Computed values

- CoCu2Pt2Pd4 in #44: DFT (LDA) density of states within about 0.2 eV of the Fermi level 1.173 states/eV per atom, spin polarisation near the Fermi level -49.98 %, largest spin moment on one atom 1.913 μB
- TaCoAg in #63, +1.6% uniaxial strain along [010]: DFT-PBEsol density of states within about 0.2 eV of the Fermi level 0.627 states/eV per atom, energy relative to the unstrained cell 1.812 meV/atom, uniaxial stress, positive in tension 2.557 GPa
- Nb4Ru5Al in #123, on the lattice of Mo4Ru5Al: DFT (LDA) density of states within about 0.2 eV of the Fermi level 1.046 states/eV per atom
- LaRuVSi2 in #119: DFT-r2SCAN density of states within about 0.2 eV of the Fermi level 0.677 states/eV per atom, spin polarisation near the Fermi level 57.28 %, shear modulus (Hill average) 51.86 GPa, Young's modulus (Hill average) 134.9 GPa, elastic constant C11 170.7 GPa, elastic constant C12 74.83 GPa
- Ca2Pd2GaSn3 in #8, at 0.5 GPa: DFT-PBEsol density of states within about 0.2 eV of the Fermi level 0.360 states/eV per atom
- SrZnSn2 in #63, on the lattice of SrAuSn2: AM05 density of states within about 0.2 eV of the Fermi level 0.338 states/eV per atom
- Cr4Ga in #87: LAK density of states within about 0.2 eV of the Fermi level 0.651 states/eV per atom
- Mo2AlN in #194, on the lattice of Mo2CrN: AM05 density of states within about 0.2 eV of the Fermi level 0.894 states/eV per atom
- LiZn5Ga4 in #166: HSE12s density of states within about 0.2 eV of the Fermi level 0.249 states/eV per atom
- NbPd2 in #71, at 12 GPa: r²SCAN-L density of states within about 0.2 eV of the Fermi level 0.585 states/eV per atom, mean Fermi velocity 5.780 10⁵ m/s
- manganese aluminum boride MAB phase in #65, -1.2% biaxial strain in the (001) plane: TASK density of states within about 0.2 eV of the Fermi level 0.532 states/eV per atom, spin polarisation near the Fermi level -47.31 %, largest spin moment on one atom 2.548 μB [observed: unstrained Mn2AlB2 (Cmmm): ordered moment = 0.71 μB (for Mn, 1.6 K, neutron powder diffraction)]
- Ti2ZrSeTe5 in #156: vdW-DF3-opt2 density of states within about 0.2 eV of the Fermi level 0.454 states/eV per atom
- Li3AuZn in #15, on the lattice of Pd3AuZn: DFT-PBEsol density of states within about 0.2 eV of the Fermi level 0.329 states/eV per atom
- Pb3Te4 in #166: rev-vdW-DF2 density of states within about 0.2 eV of the Fermi level 0.700 states/eV per atom
- In3Ag2Co2Sb3 in #156, at 2 GPa: vdW-DF2 density of states within about 0.2 eV of the Fermi level 0.682 states/eV per atom
- SrMgAg5 in #119, +1% biaxial strain in the (001) plane: r²SCAN+SOC density of states within about 0.2 eV of the Fermi level 0.364 states/eV per atom